DFT results

crystal  symmetry  system  functional  remark  result  measured
B2 NiGa  -  -  PBEsol  -  volume 11.9 Å³/atom  volume 12.09 Å³/atom (diffraction)
Zr5Al2B8  P-3m1  -  r2SCAN  -  density 5.40 g/cm³; energy above competing phases 107 meV/atom; cohesive energy 6.54 eV/atom; states at Fermi level 0.32 per eV per atom  -
Ca₃Fe₂O₇  P2₁  -  HSE06  -  theoretical band gap 0.35 eV  -
KSc(CN₂)₂  Pbcn  temperature: 300  Boltzmann equation in the hybrid HSE06  -  mean lattice thermal conductivity in HSE06 at 300 K 2.5 W/(m K); lattice thermal conductivity in its worst direction at 300 K by the Boltzmann equation in HSE06 1.89 W/(m K); ratio of the best direction's lattice thermal conductivity to the worst's at 300 K by the Boltzmann equation in HSE06 1.51; mean width of the phonons, as a share of their frequency, at 300 K by the Boltzmann equation in HSE06 3.31 %; share of the lattice thermal conductivity that is tunnelling between modes at 300 K by the Boltzmann equation in HSE06 23.53 %  -
Bi₂MnTiO₆  R3  -  r2SCAN  -  energy of formation -2.04 eV/atom  -
CaNd₂NS₂  P3̄m1  -  r2SCAN  -  ratio of the second-greatest to the greatest of the three principal plasma energies 1; share of sunlight that a flat surface absorbs 64 %; transmittance of daylight through a film 10 nm thick 79 %; plasmonic quality −ε1/ε2 at 633 nm 0.10; reflectance at 633 nm 25 %; contrast of the reflectance between polarisations at 633 nm 28 points  -
SmSbOSe₂  Pnma  -  HSE06+D3  4f levels left out  theoretical band gap 0.00 eV  -
Sc₃Ga₅  Pnma  -  r2SCAN  -  theoretical band gap 0.00 eV  -
Sb₂Se₂S  Pnma  -  HSE06+D3  -  theoretical least direct gap 1.35 eV; density 5.78 g/cm³; energy above competing phases 8 meV/atom  Sb2Se2S (alloy, Pnma): band gap 1.25 eV (nanostructure, optical absorption)
Ca6CBi2  P4/mmm  -  r2SCAN  -  bulk modulus 37 GPa  -
PdPtCu₆  Fm3̄m  spin-orbit: if heavy  Ziman's formula (on r2SCAN's electron-phonon coupling, with PBEsol's spin-orbit correction)  -  rise of the phonon-limited resistivity with temperature at 300 K in r2SCAN, with any correction for spin-orbit coupling 0.362 % per K  -
ZnGa₂GeN₄  I4̄2m  temperature: 300  r2SCAN+rVV10  -  lattice thermal conductivity in its best direction at 300 K by the Boltzmann equation in r2SCAN 95.75 W/(m K); mean lattice thermal conductivity with one isotope of each element at 300 K by the Boltzmann equation in r2SCAN 103.48 W/(m K); share of the heat-carrying phonons' scattering that is by four-phonon collisions at 300 K by the Boltzmann equation in r2SCAN 3.2 %; free path beyond which half of the heat is carried at 300 K by the Boltzmann equation in r2SCAN 367.0 nm; lattice thermal conductivity along a at 300 K by the Boltzmann equation in r2SCAN 91.68 W/(m K); lattice thermal conductivity along b at 300 K by the Boltzmann equation in r2SCAN 91.68 W/(m K)  -